{"compound": "zinc blende ZnS", "method": "r²SCAN", "remark": "without LO-TO splitting", "highest optical phonon frequency at Γ [cm-1]": 273, "lab value": "highest zone-centre phonon = 277.5 cm⁻¹ (16 K, Raman scattering)"}